First-principles data

Hf2TiO6 in Immm, on the lattice of Hf2ZrO6; SevenNet-0 (machine-learned potential) (remark: without LO-TO splitting); highest Γ-point phonon frequency 617 cm-1
lanthanum iron aluminum oxide (La₂FeAlO₆) in P4/mmm, No. 123, P = 6 GPa; GGA-PBE; unit cell dimension a 3.782 Å; unit-cell edge length c 7.632 Å; calculated density 6.947 g/cm^3; nearest-neighbor distance averaged over all atoms 2.043 Å; minimum first-shell coordination distance d_min of Fe 1.891 Å; largest Fe–ligand distance in the first coordination shell 1.940 Å
gallium aluminum oxide (GaAl₃O₆) in R3̄, No. 148; GGA-PBEsol; unit cell dimension a 4.848 Å; unit-cell edge length c 13.91 Å; calculated density 4.342 g/cm^3; nearest-neighbor distance averaged over all atoms 1.866 Å
calcium strontium titanium oxide (CaSrTi₂O₆) in Pmm2, No. 25, -1.5% (001) biaxial strain, out-of-plane dimension fixed; GGA-PBE; nearest-neighbor distance averaged over all atoms 2.000 Å; minimum first-shell coordination distance d_min of O 1.810 Å; largest O–ligand distance in the first coordination shell 1.942 Å
ZnCd₃S₃Se in P1, No. 1, 42% unlike-species pairs, P1 ordering; SevenNet-0+D3(BJ) (machine-learned potential); volume 24.5 A^3/atom
gallium aluminum oxide (GaAlO₃) in Cm, No. 8; GGA-PBE; effective mass of electrons 0.31 m_e
rutile stannic oxide in P4₂/mnm, No. 136; DFT-LDA; volume 12.0 A^3/atom [experimental value: volume = 11.91 Å³/atom (diffraction)]
tin vanadium germanide (SnV₄Ge₅) in Imm2, No. 44, using the SnSi₄Ge₅ cell parameters; GGA-PBEsol (remark: doubtful); nearest-neighbor distance averaged over all atoms 2.556 Å; ⟨d⟩ from the V site to its 4 NNs 2.612 Å
cubic BaTiO3 in Pm-3m, +2.25% shear strain between [001] and [110]; HSEsol; calculated energy band gap 3.01 eV [experimental value: unstrained BaTiO3 (Pm-3m): band gap = 3.41 eV (thermal gap from high-temperature equilibrium conductivity (above 600 C), conductivity minimum vs PO2)]
GeSi₃ in P4̄m2, No. 115, -4.5% (001) biaxial strain, out-of-plane dimension fixed; PET-OMat-S (machine-learned potential); strain energy per atom 55.56 meV/atom; ⟨σ_∥⟩ (tension positive) -10.27 GPa
AlB₃N₄ in Imm2, No. 44, P = 3 GPa; rev-vdW-DF2; effective mass of electrons 0.52 m_e
PbSi7C8 in R3m; GFN1-xTB (tight binding); volume 11.9 A^3/atom
caesium antimonide in Fm3̄m, No. 225, P = 2 GPa; GGA-PBEsol; calculated smallest valence-to-conduction band gap at the same k-point 1.067 eV [experimental value: Cs3Sb (alloy, Fd-3m) at ambient pressure: band gap = 1.6 eV (300 K)]
strontium hafnium titanium oxide (Sr₂HfTiO₆) in I4/m, No. 87, -0.5% equibiaxial strain in (001); CHGNet 0.3.0 (machine-learned potential); volume 13.0 A^3/atom
tungsten chromium oxide (WCrO₆) in P4/mmm, No. 123; SCAN (remark: doubtful: the run may have ended in a false, metastable or unconverged electronic or spin state); N(E) within ~0.2 eV of E_F 0.295 states/eV per atom; maximum site-projected spin moment 0.493 Bohr magnetons
Hf3ZrS4Se4 in P3m1, +0.8% biaxial strain in the (0001) plane; GGA-PBE; orientationally averaged effective hole mass (harmonic average) 0.342 m_e
Pb2SnTiO6 in R3m, +0.8% uniaxial strain along [0001]; DFT-LDA; calculated smallest valence-to-conduction band gap at the same k-point 2.520 eV
cubic BZO in Pm3̄m, No. 221; r²SCAN; calculated energy band gap 3.72 eV [experimental value: band gap = 4.74 eV (cubic perovskite, UV-visible transmittance)]
Sr₃Ca₃Au₂ZnHg in Amm2, No. 38; GGA-PBEsol; N(E) within ~0.2 eV of E_F 0.576 states/eV per atom
intermetallic TiTaCoAl₃ in Amm2, No. 38; DFT-LDA; N(E) within ~0.2 eV of E_F 0.427 states/eV per atom
NaGaSSe in P3m1, No. 156; TPSS; N(E) within ~0.2 eV of E_F 0.580 states/eV per atom
NbZr₂GeO₈ in Pmm2, No. 25; GGA-PBEsol; E_form -2.75 eV atom⁻¹
intermetallic MnCoPd₃Cu₃ in P4̄m2, No. 115; r²SCAN; calculated energy band gap 0.00 eV
intermetallic CsK₂ in P6₃/mmc, No. 194, -1% equibiaxial strain in (0001); GGA-PBEsol (remark: doubtful); strain energy per atom 0.908 meV/atom